crystal, symmetry, case, functional, remark, result, lab value
Na2Mn2As2O7(AsO4), C2, -, r2SCAN+U, -, formation enthalpy -1.73 eV per atom, -
NbCd₂LuO₆, R3, -, HSE06 hybrid DFT, -, average volume per atom 13.2 Å^3/atom, -
Ni7O8, Cmmm, -, r2SCAN+U, -, formation enthalpy -1.10 eV per atom, -
CaIn2S4, P-3m1, -, r2SCAN+rVV10, -, average volume per atom 25.5 Å^3/atom, CaIn2S4 (Fd-3m): volume = 22.33 Å³/atom (diffraction)
LaKF₄, Pnma, -, r2SCAN0, -, formation enthalpy -4.13 eV per atom, -
C₅H₂NBr₃Cl₂, P1, NSP calculation, r2SCAN+D4, -, crystal density 2.54 g/cm³, -
HgSr₂P₂, I4/mmm, -, r2SCAN+rVV10, -, formation enthalpy -0.97 eV per atom, -
SnCrCuSe₄, Imma, -, r2SCAN meta-GGA, -, magnetic moment 0.00 μB/atom, -
ilmenite-type ZnSiO₃, R3̄, -, HSE06 hybrid DFT, -, theoretical bandgap 5.96 eV, -
Rh₂MnY, Fm3̄m, -, r2SCAN meta-GGA, -, crystal density 8.58 g/cm³; energy above the convex hull of competing phases 28 meV atom⁻¹; atomisation energy per atom 5.18 eV per atom; density of states at the Fermi level 0.45 per eV per atom, -
InRbH₂, Cmcm, -, r2SCANh, -, average volume per atom 23.7 Å^3/atom, -
PtY₂As, Cmcm, -, r2SCAN meta-GGA, -, crystal density 7.87 g/cm³; energy above the convex hull of competing phases 92 meV atom⁻¹; atomisation energy per atom 5.69 eV per atom; density of states at the Fermi level 0.62 per eV per atom, -
FeLaI₅Br, P1, -, r2SCAN+rVV10, -, theoretical bandgap 0.94 eV, -
VRbCs₂Cl₆, Fm3̄m, -, r2SCAN+U, -, crystal density 3.11 g/cm³, -
CrTaF8, C2/c, -, r2SCAN+U, -, average volume per atom 16.3 Å^3/atom, -
UCr₂O₆, P3̄1m, -, r2SCAN+U, -, formation enthalpy -2.83 eV per atom, -
SrO, Cm, -, r2SCAN meta-GGA, -, crystal density 4.50 g/cm³; energy above the convex hull of competing phases 151 meV atom⁻¹; atomisation energy per atom 5.14 eV per atom, "SrO (Fm-3m): density = 4.9 g/cm³, cohesive energy = 239.8 kcal/mol (atomization energy per formula unit)"
BeLiSb, P6₃mc, -, HSE06 hybrid DFT, -, "theoretical smallest direct band-gap energy E_g,dir 1.73 eV; crystal density 4.58 g/cm³; energy above the convex hull of competing phases 18 meV atom⁻¹", -
Cu(IO3)(OH), Pnma, -, a study of an altermagnet's splitting in HSE06 (with r2SCAN's k-mesh correction), from a coarse k-mesh, average altermagnetic splitting ⟨ΔE⟩ from HSE06 0.018 eV, -
MgB₂O₄, Ama2, -, r2SCAN meta-GGA, -, bulk elastic modulus 181 GPa, -
Fe₂Mg, Fd3̄m, -, DFT (PBE), -, average volume per atom 13.6 Å^3/atom, -
BiLiO₂, P4mm, -, r2SCAN+rVV10, -, theoretical bandgap 1.85 eV, -
FeMgRbF₆, Ima2, -, r2SCAN+U, -, crystal density 3.38 g/cm³; energy above the convex hull of competing phases 1 meV atom⁻¹, -
vacancy-ordered double perovskite ZrCs₂Br₆, Fm3̄m, -, r2SCAN meta-GGA, -, average volume per atom 36.9 Å^3/atom, -
AuCd₃CsTe₄, I4̄m2, -, r2SCAN+rVV10, -, magnetic moment 0.00 μB/atom, -
Co₂Ba₂O₅, C2/c, -, r2SCAN+U, -, average volume per atom 15.8 Å^3/atom, -
PbK₂O₂F₂, I4/mmm, -, r2SCAN+rVV10, -, magnetic moment 0.00 μB/atom, -
AlFeBaSe₄, P1, -, r2SCAN+rVV10, -, magnetic moment 0.00 μB/atom, -
In₅CoCe, P4/mmm, -, r2SCAN meta-GGA, -, bulk elastic modulus 66 GPa, "bulk modulus = 78.2 GPa (tetragonal HoCoGa5 type, powder, 295 K, high-pressure x-ray diffraction)"
HgBr₂, Pnma, -, DD-r2SCANH with spin-orbit coupling, -, energy by which the lowest direct gap exceeds the band gap with the DD-r2SCANH functional 0.30 eV, -
1:2 ordered perovskite Nb₂CaBa₃O₉, -, -, r2SCAN meta-GGA, -, crystal density 5.87 g/cm³; energy above the convex hull of competing phases -57 meV atom⁻¹; atomisation energy per atom 6.36 eV per atom, -
FeAuF4, Pmna, -, r2SCAN+U, -, largest local moment 4.07 Bohr magnetons; net magnetization 0.00 T; E(lowest non-FM order) − E(FM) -81 meV per magnetic atom, -